Computed values

When Be2C3 in Pnnm is calculated with MACE-MPA-0 (machine-learned potential) (remark: doubtful: it relaxed to a cell whose proportions differ from the given one's by over 8%), the lowest zone-centre optic mode frequency (negative when imaginary) is 193.1 cm-1.
We ran TM on MgZn2HgSe4 in I-4 and found that its electron effective mass m* is 0.11 m_0.
We ran vdW-DF-cx on C4H12I4N2 in P-1 (P = 8 GPa) and found that its atomic volume is 10.6 Å³ per atom. When C4H12I4N2 (P-1) at ambient pressure is measured, the volume is 14.74 Å³/atom (295 K, diffraction).
We ran PBEsol on beta-bismuth oxide (uniaxial strain ε = +0.5% along [110]) and found that its computed direct gap E_g,dir is 1.384 eV. Experiment gives unstrained Bi2O3 (β, tetragonal, P-421c) a band gap of 2.58 eV.
When Fe2Ga2S5 in P-3m1 is calculated with r2SCAN+rVV10 (remark: not the ground state), the ΔH_f is -0.70 eV/atom.
When SrLa2SnO6 in R3 is calculated with MACE-MPA-0 (machine-learned potential), the atomic volume is 16.3 Å³ per atom.
When MgZn2O3 in P-3m1 (biaxially strained by +0.8% in the (0001) plane) is calculated with HSE06, the computed energy gap is 3.28 eV. Measurements on MgZn2O3 (alloy, P63mc) find a band gap of 3.99 eV (film, optical transmission).
When ScTlSe2O8 in P-3m1 is calculated with MS0, the computed direct gap E_g,dir is 4.663 eV.
When CaTi2O4 in Cmcm (+0.5% biaxial strain in the (001) plane) is calculated with r2SCAN, the distance from Ti to its farthest first-shell neighbor is 2.129 Å and the lattice strain perpendicular to the (001) planes is -0.403 %.
We ran MACE-MPA-0 (machine-learned potential) on Ti5C4 in I4/m and found that its atomic volume is 11.3 Å³ per atom.
We ran PET-OMat-S (machine-learned potential) on URh2Si2 in P4/nmm and found that its bulk elastic modulus is 158 GPa.
When SbGaN2 in R-3m is calculated with WC, the computed energy gap is 0.00 eV.
We ran HSE06+D3(BJ) on C2N2O in Pbca and found that its electron effective mass m* is 0.83 m_0.
When CeSc2In3 in P4/mmm (on the lattice of CeY2In3) is calculated with PBEsol, the ⟨d_NN⟩ is 3.223 Å and the mean Sc-site bond distance (CN = 12) is 3.264 Å.
We ran r2SCAN on BaSrCrSnO6 in F-43m (biaxially strained by +3% in the (001) plane) and found that its atomic volume is 13.2 Å³ per atom.
We ran HSE06 on RuIrNi3Al5 in P1 and found that its DOS within ~0.4 eV of E_F is 0.357 states/eV per atom.
When Mg14Si5O24 in Pbam (+2% biaxial strain in the (001) plane) is calculated with PBEsol, the computed energy gap is 4.50 eV.
We ran PBEsol on Mn3Pd in Imm2 and found that its atomic volume is 11.4 Å³ per atom.
We ran LDA on Fe7Co2Al3 in Immm (Immm chemical order, 67% hetero-pairs) (remark: doubtful: it includes the strain energy of another functional's geometry) and found that its ΔH_f is -0.19 eV/atom.
When AgCuNiSn in Pmmm (constrained to the AgCuPdSn lattice) is calculated with r2SCAN+rVV10, the computed energy gap is 0.00 eV.
We ran TM on SrMgAg2In2 in P-3m1 ((0001) biaxial strain, ε_∥ = +1%, ε_⊥ = 0) and found that its DOS within ~0.2 eV of E_F is 0.436 states/eV per atom and its half-trace of the in-plane stress tensor (compression negative) is 1.452 GPa.
We ran HSE06+D3 on C4H4O2 in P21 and found that its computed direct gap E_g,dir is 5.045 eV.
When TiMnO4 in P21/c ((001) biaxial strain, ε_∥ = +2%, ε_⊥ = 0) is calculated with PBEsol, the computed direct gap E_g,dir is 0.660 eV.
When Mg3VNi4 in R-3m (-2.4% strain along [11-20], no Poisson relaxation) is calculated with r2SCAN, the ⟨d_NN⟩ is 2.469 Å, the minimum first-shell distance around Ni is 2.413 Å and the distance from Ni to its farthest first-shell neighbor is 2.969 Å.